Calculated properties

| formula | symmetry | system | theory | remark | result | measured |
|---|---|---|---|---|---|---|
| pyrochlore Ta₂Cd₂O₇ | - | - | HSE06 | - | calculated smallest direct gap 4.11 eV; ρ_calc 8.27 g/cm³; energy relative to competing phases -24 meV/atom | - |
| Heusler InAu₂Pr | - | - | PBEsol | - | G 21 GPa; elastic modulus (E) 58 GPa | - |
| Sc2NiSi | Fm-3m | (110) surface, no spin | r2SCAN+rVV10 | - | WF 3.46 eV | - |
| FeIrO4 | Cmmm | - | r2SCANh | - | heat of formation -1.23 eV/atom | - |
| Sc₃Ge₇ (scandium germanide) | Cmmm, No. 65 | - | r2SCAN | - | heat of formation -0.46 eV/atom | - |
| In₂GeSe | I4̄2d, No. 122 | (110) slab | r2SCAN+rVV10 | - | ionisation energy 4.98 eV | - |
| Pb₆SiO₈ | F4̄3m, No. 216 | - | r2SCAN | - | G 22 GPa; elastic modulus (E) 55 GPa | - |
| Mg3(BO3)2 | Pnnm | - | r2SCAN+rVV10 | - | volume per atom 9.2 Å3/atom | volume = 9.29 Å³/atom (diffraction) |
| Ti₄ZnN₂ (titanium zinc nitride) | P6₃/mmc, No. 194 | - | r2SCAN | - | ρ_calc 5.28 g/cm³; energy relative to competing phases 74 meV/atom; E_coh 5.48 eV/atom; density of states at the Fermi energy 0.74 per eV per atom | - |
| BaAlBO₃F₂ | P6̄2c, No. 190 | - | DD-r2SCANH with spin-orbit coupling | - | calculated bandgap energy 10.82 eV | optical gap = 7.52 eV (UV absorption edge) |
| Gd2Ni2Zn | Immm | (001) surface | r2SCAN | - | WF 2.54 eV | - |
| Mg₃TiO₄ (magnesium titanium oxide) | Pm3̄m, No. 221 | - | r2SCAN | - | total magnetic moment per atom 0.00 μB per atom | - |
| Lu₈Bi₇O₃₂As | C2, No. 5 | - | r2SCANh | - | ρ_calc 9.64 g/cm³; energy relative to competing phases 15 meV/atom | - |
| MgAg₂SiS₄ | I4̄2m, No. 121 | - | HSE06 | - | N_v*K* for holes (HSE06) 3.3; HSE06 hole effective mass along the lightest direction 0.91 m_0; HSE06 hole effective mass along the heaviest direction 22.92 m_0; minimum same-k energy spacing between the topmost valence band and the next near the valence band maximum in HSE06 0.03 eV; assured p-type complexity factor at the HSE06 level 2.1; assured DOS mass m_d* for holes from HSE06 2.52 m_0 | - |
| Hf₃C₂Cl₂ | R3̄m, No. 166 | spin polarization neglected | r2SCAN | - | volume per atom 16.7 Å3/atom | - |
| ZrCu₂P₂ (zirconium copper phosphide) | P3̄m1, No. 164 | (101̄1) slab | r2SCAN | - | specific surface energy 0.75 J m-2 | - |
| barite-type BeBaF₄ | - | - | HSE06 | - | calculated smallest direct gap 10.07 eV | - |
| PbLi₂GeS₄ | I4̄2m, No. 121 | - | DD-r2SCANH with spin-orbit coupling | - | calculated bandgap energy 2.48 eV | band gap = 2.41 eV |
| Pd6Ag2S | Cmmm | - | HSE06 | - | heat of formation -0.14 eV/atom | - |
| Pt₅HgP (platinum mercury phosphide) | P4/mmm, No. 123 | - | RPBE | +1.88 eV on another face | RPBE adsorption energy of C relative to that of O 1.43 eV | - |
| Al₂Mo₃O₁₂ (aluminum molybdenum oxide) | Pbcn, No. 60 | neutral missing Mo atom, Mo-rich growth conditions | r2SCAN | - | formation enthalpy 12.42 eV | - |
| Er₄CuS₃ (erbium copper sulfide) | Cmmm, No. 65 | (201) slab | r2SCAN | - | WF 2.97 eV | - |
| Y₃Ni₆Al₂ intermetallic | Im3̄m, No. 229 | - | r2SCAN | - | total magnetic moment per atom 0.00 μB per atom | - |
| NdZn₃As₃ (neodymium zinc arsenide) | Ama2, No. 40 | neutral missing Zn atom, Zn-rich growth conditions | r2SCAN | - | formation enthalpy 1.07 eV | - |
| NdBiAl2O6 | Imm2 | - | HSE06 | 4f moments left out | total magnetic moment per atom 0.00 μB per atom | - |
| ZrNb2C3 | Immm | (010) surface | the study of adsorption in HSE06 (starting from r2SCAN's structures) | - | HSE06 ΔE_ads(O) 0.194 eV | - |
| Zn₃Ni₂Mn₄O₁₂ (zinc nickel manganese oxide) | C2/c, No. 15 | - | r2SCAN+U | - | G 70 GPa; elastic modulus (E) 187 GPa | - |
| Sc₃Al₂B₂ (scandium aluminum boride) | Cmmm, No. 65 | - | r2SCAN+rVV10 | the magnetic order is undecided | total magnetic moment per atom 0.00 μB per atom | - |
| YPt₂Ge (yttrium platinum germanide) | Pnma, No. 62 | - | r2SCAN+rVV10 | - | ρ_calc 12.69 g/cm³; energy relative to competing phases -20 meV/atom; E_coh 6.24 eV/atom; density of states at the Fermi energy 0.34 per eV per atom | - |
| Er₂AsBr₂ | P3̄m1, No. 164 | - | r2SCAN+rVV10 | - | ρ_calc 7.02 g/cm³; energy relative to competing phases -64 meV/atom; density of states at the Fermi energy 0.24 per eV per atom | - |
| 2H-BaCoO3 | P63/mmc | - | r2SCAN+rVV10 | - | heat of formation -2.12 eV/atom | - |
| rhombohedral HoOF | - | - | r2SCAN | - | single-particle level of the hole polaron measured from the VBM 2.71 eV; E_ST(h⁺) 0.959 eV | - |